compound  symmetry  measured  functional  remark  E_f [eV atom⁻¹]
LuInO3  C2/m  -  WC  -  -2.56
monoclinic GdLaP₁₀  P2₁/m, monoclinic  -  PBE+U  -  -0.57
tetragonal Sr₂SnTiO₆  I4/m, tetragonal  -  DFT-PBEsol  -  -2.81
tetragonal LiBiGe₂P₄  I-4, tetragonal  -  DFT-PBE  -  -0.05
cubic W₃SnC  Pm-3m, cubic  -  RPBE  doubtful: it includes the strain energy of another functional's geometry  0.41
L12 AuCu₃  -  formation enthalpy = -0.07372 eV/atom (quoted from Orr)  DFT-PBEsol  -  -0.02
tetragonal MnFePtNi  P4mm, tetragonal  -  MACE-MPA-0 (machine-learned potential)  -  -0.14
monoclinic Ba₄Cu₂O₃S₃  Cm, monoclinic  -  DFT-PBE  -  -1.64
trigonal InGa₂NAs₂  P3m1, trigonal  -  PET-OMAD-S (machine-learned potential)  -  0.00
KRbInNaCl6  F-43m  -  DFT-PBEsol  -  -1.65
orthorhombic Sr₂TiPbO₆  Amm2, orthorhombic  -  MACE-MPA-0 (machine-learned potential)  -  -2.52
cubic Sn₂LaNbO₆  Fm-3m, cubic  -  DFT-PBE  doubtful: it includes the strain energy of another functional's geometry  -2.03
Ru4GeSi3  R3  -  revTPSS  -  -0.64
cubic Ta₃MoC₄  Pm-3m, cubic  -  AM05  -  -0.50
tetragonal PbC₃  P-4m2, tetragonal  -  DFT-PBEsol  -  1.61
SrCaW2Se6  P4/mmm  -  DFT-PBE  doubtful: it includes the strain energy of another functional's geometry  -0.51
polar orthorhombic HfO₂  Pca2₁, orthorhombic  HfO2 (phase not stated): formation enthalpy = -1120 kJ/mol, or -3.87 eV/atom (298 K)  DFT (LDA)  doubtful: it includes the strain energy of another functional's geometry  -3.88
rhombohedral CuBiF₄  R-3m, rhombohedral  -  PET-MAD-S 1.6 (machine-learned potential)  -  -1.97
tetragonal Ba₃ZrNb₂O₉  P4/mmm, tetragonal  -  DFT-PBEsol  -  -3.11
rhombohedral perovskite CsGeI₃  -  -  DFT (LDA)  doubtful  -1.19
trigonal Al₃N₂Sb  P3m1, trigonal  -  DFT (LDA)  -  -0.95
orthorhombic Sr₂LuNbO₆  Amm2, orthorhombic  -  DFT-PBE  doubtful: it includes the strain energy of another functional's geometry  -3.02
CuAu-ordered Ga₂AsSb  -  -  DFT (LDA)  -  -0.18
rock-salt CdS  Fm-3m, cubic  CdS (wurtzite, P63mc): formation enthalpy = -144.3 kJ/mol (298 K)  optB88-vdW  -  -0.75